Computed values

MgNi4S8 in R-3m, no. 166, Sn substitutional on Ni (site 2 of 2), 1 in every 8 substituted; DFT (PBE); unit cell dimension a: 6.886 Å; c-axis length: 18.28 Å; average distance from the dopant site to its 6 nearest neighbors: 2.537 Å; relative variation of the volume per atom: 5.910 %
Ru2CoNi in Pmmm, no. 47; DFT (PBEsol); unit cell dimension a: 2.569 Å; length of lattice vector b: 3.605 Å; c-axis length: 5.128 Å; mass density: 11.18 g/cm³; average nearest-neighbor distance: 2.551 Å; min. internuclear distance: 2.545 Å
FePt2Ni in P4/mmm, no. 123, Al substitutional on Ni, doped with 25% aluminum; DFT (PBE); unit cell dimension a: 2.744 Å; c-axis length: 7.337 Å; average distance from the dopant site to its 12 nearest neighbors: 2.697 Å; relative variation of the volume per atom: 0.839 %
B2AsSb in R3m, no. 160; DFT-LDA; unit cell dimension a: 3.519 Å; c-axis length: 17.27 Å
zinc-blende SnC; DFT (PBE); unit cell dimension a: 5.079 Å; mass density: 6.628 g/cm³; average nearest-neighbor distance: 2.199 Å; mean Sn–neighbor distance (4 nearest neighbors): 2.199 Å
WMoSe2Te2 in P3m1, no. 156, Sb substitutional on W, 1 in every 4 substituted; PBE+D3(BJ); unit cell dimension a: 3.434 Å; c-axis length: 13.21 Å; average distance from the dopant site to its 6 nearest neighbors: 2.848 Å; relative variation of the volume per atom: 3.294 %
ZnO, N substitutional on O, doped with 6.25% nitrogen; DFT (PBEsol); unit cell dimension a: 3.224 Å; c-axis length: 5.230 Å; average distance from the dopant site to its 4 nearest neighbors: 1.926 Å; relative variation of the volume per atom: -0.122 %
GaInP2 in C2/m; DFT (PBE); unit cell dimension a: 6.550 Å; length of lattice vector b: 3.772 Å; c-axis length: 6.588 Å
ordered Sn0.5Ge0.5 in R-3m, no. 166, Ga substitutional on Sn, 1 in every 14 substituted; DFT (PBEsol); unit cell dimension a: 4.286 Å; c-axis length: 21.19 Å; average distance from the dopant site to its 4 nearest neighbors: 2.522 Å; relative variation of the volume per atom: -1.718 %
B20 CoSi in P213, In substituting for Si, 1 in 16; DFT (PBE); unit cell dimension a: 4.474 Å; average distance from the dopant site to its 13 nearest neighbors: 2.654 Å; relative variation of the volume per atom: 3.027 %
GaAlAsP in Cm, no. 8; r2SCAN meta-GGA; unit cell dimension a: 6.821 Å; length of lattice vector b: 11.81 Å; c-axis length: 6.819 Å; mass density: 3.897 g/cm³; average nearest-neighbor distance: 2.389 Å; β angle of the conventional unit cell: 109.5 °
η-AuSn4 in Ccce, no. 68, Pt substitutional on Au, doped with 25% platinum; DFT (PBEsol); unit cell dimension a: 6.551 Å; length of lattice vector b: 11.58 Å; c-axis length: 6.464 Å; average distance from the dopant site to its 8 nearest neighbors: 2.796 Å; relative variation of the volume per atom: -1.252 %
FeCo2Pt3 in C2/m, no. 12; DFT (PBE); unit cell dimension a: 8.409 Å; length of lattice vector b: 3.820 Å; c-axis length: 5.355 Å; mass density: 15.35 g/cm³; average nearest-neighbor distance: 2.660 Å; β angle of the conventional unit cell: 107.3 °
ThSb2 in P4/nmm, no. 129; r2SCAN meta-GGA; unit cell dimension a: 4.413 Å; c-axis length: 9.180 Å; mass density: 8.833 g/cm³; average nearest-neighbor distance: 3.192 Å; min. internuclear distance: 3.121 Å [experimental value: a = 4.344, c = 9.154 Å (tetragonal)]
SiSn in R3m; DFT (PBE); unit cell dimension a: 4.270 Å; c-axis length: 42.38 Å
ordered W0.5Mo0.5Te2, nanosheet; DFT (PBE); unit cell dimension a: 3.496 Å; length of lattice vector b: 6.338 Å; average nearest-neighbor distance: 2.762 Å; height difference Δz between the highest and lowest atoms: 4.189 Å; mean Te–neighbor distance (3 nearest neighbors): 2.785 Å
ordered Si0.5Ge0.25Sn0.25 in Pmma, no. 51, As substitutional on Sn, doped with 12.5% arsenic; DFT-LDA; unit cell dimension a: 4.002 Å; length of lattice vector b: 4.034 Å; c-axis length: 11.44 Å; average distance from the dopant site to its 4 nearest neighbors: 2.562 Å; relative variation of the volume per atom: -0.901 %
monoclinic HfO2 in P21/c; DFT (PBE); unit cell dimension a: 5.141 Å; length of lattice vector b: 5.190 Å; c-axis length: 5.325 Å; β angle of the conventional unit cell: 99.69 ° [experimental value: a = 5.116, b = 5.172, c = 5.295 Å (on the paper's own axes)]
Ge7Si3 in Cm, Sb substituting for Si (next to 3 Ge and 1 Si), 1 in 9; DFT (PBEsol); unit cell dimension a: 6.875 Å; length of lattice vector b: 20.00 Å; c-axis length: 3.989 Å; average distance from the dopant site to its 4 nearest neighbors: 2.630 Å; relative variation of the volume per atom: 2.681 %
WMoSSe3 in P3m1, no. 156, Nb substitutional on Mo, 1 in every 4 substituted; PBE+D3(BJ); unit cell dimension a: 3.273 Å; c-axis length: 12.45 Å; average distance from the dopant site to its 6 nearest neighbors: 2.502 Å; relative variation of the volume per atom: 0.500 %
ordered InSe0.75S0.25 in P3m1, no. 156, Bi substitutional on Se (site 2 of 3), doped with 8.33% bismuth; PBE+D3(BJ); unit cell dimension a: 3.978 Å; c-axis length: 16.85 Å; average distance from the dopant site to its 3 nearest neighbors: 2.927 Å; relative variation of the volume per atom: 1.543 %
wurtzite SiGe in P63mc, In substituting for Si, 5.56% In; DFT-LDA; unit cell dimension a: 3.894 Å; c-axis length: 6.430 Å; average distance from the dopant site to its 4 nearest neighbors: 2.534 Å; relative variation of the volume per atom: 1.412 %
MoSiC2 in P3m1, no. 156, Ga substitutional on Si (site 2 of 2), 1 in every 8 substituted; DFT (PBEsol); unit cell dimension a: 3.123 Å; c-axis length: 10.92 Å; average distance from the dopant site to its 4 nearest neighbors: 2.020 Å; relative variation of the volume per atom: 1.148 %
YTaO4 in I-4m2, no. 119; DFT (PBE); unit cell dimension a: 4.018 Å; c-axis length: 11.11 Å; mass density: 6.181 g/cm³; average nearest-neighbor distance: 2.028 Å; min. internuclear distance: 1.982 Å [experimental value: YTaO4 (phase not stated): density 7.5 g/cm³ (Nb-activated phosphor)]